Crystal	Space group	System	Functional	Remark	Mean atomic volume [Å3/atom]	experiment
Sn2PbSeTe2	P3m1	-	DFT (PBE)	-	32.1	-
Pb2SbBr	P3m1	-0.75% biaxial strain in the (0001) plane	PET-OMat-S (machine-learned potential)	-	39.3	-
MnFeNi	Imm2	-1.2% biaxial strain in the (001) plane	MEAM (force field)	-	11.6	-
SnPb3Si	R3m	-	PET-MAD-S 1.6 (machine-learned potential)	-	35.7	-
WGeSi	Cm	ε_[010] = +2%, uniaxial	SevenNet-0 (machine-learned potential)	-	14.7	-
NaMgAs	P4/nmm	(001) biaxial strain, ε = +2.4%	revPBE+D3(BJ)	-	22.3	unstrained NaMgAs (P4/nmm): volume 23.18 Å³/atom (diffraction)
ZnC2Se2	Pc	(010) biaxial strain, ε = -1.2%	PET-MAD-S 1.6 (machine-learned potential)	-	15.5	-
Co4HfNbSi4	Cmmm	(010) biaxial strain, ε = +0.8%	MACE-MPA-0 (machine-learned potential)	-	13.1	-
SnSiO4	P2	-	rigid-ion Morse (force field)	-	16.0	-
SnZnO2	P-4m2	-	DFT-LDA	-	14.7	-
Hf2NbVO8	Cmm2	-3% uniaxial strain along [100]	DFT (PBEsol)	-	11.4	-
In2MnFeO6	P-6m2	(0001) biaxial strain, ε = +1.5%	DFT (PBEsol)	-	11.9	-
NaInO2	R-3m	-	WC	-	15.2	-
GaS	F-43m	-	DFT-LDA	-	23.6	GaS (P63/mmc): volume 21.57 Å³/atom (diffraction)
Ag9InSnBi	Amm2	-	MACE-MPA-0 (machine-learned potential)	-	20.0	-
ordered HfGe0.5Si0.5O4	I-4	(110) biaxial strain, ε = -1.2%	MACE-MPA-0 (machine-learned potential)	-	10.1	-
Ba2SrZr2SnO9	P3m1	at 4 GPa	DFT (PBE)	-	14.4	-
MnS2	Fd-3m	-	DFT (PBEsol)	-	17.0	MnS2 (Pa-3): volume 18.76 Å³/atom (diffraction)
K6TaNbO16	C2	-	SevenNet-l3i5 (machine-learned potential)	-	16.1	-
Fe3CoMn3	Cm	(100) biaxial strain, ε = +0.5%	MACE-MPA-0 (machine-learned potential)	-	10.8	-
HfCoVSi2	I-4m2	-	MACE-MPA-0 (machine-learned potential)	-	14.5	-
BaAg2SnSe4	I222	-	DFT (PBEsol)	-	27.2	volume 27.81 Å³/atom (298 K, diffraction)
Ti	R-3m	-	CHGNet 0.3.0 (machine-learned potential)	-	17.5	Ti (P63/mmc): volume 17.66 Å³/atom (diffraction)
B6N5P	P-6m2	at 8 gigapascals	GFN1-xTB (tight binding)	doubtful: it relaxed to a cell whose proportions differ from the given one's by over 8%	8.8	-